First-principles data

| Compound | Symmetry | Functional | Volume [Å³ per atom] | measured |
|---|---|---|---|---|
| ZnAl2O4 | Cmcm | SevenNet-l3i5+D3(BJ) (machine-learned potential) | 9 | ZnAl2O4 (Fd-3m): volume 9.46 Å³/atom (diffraction) |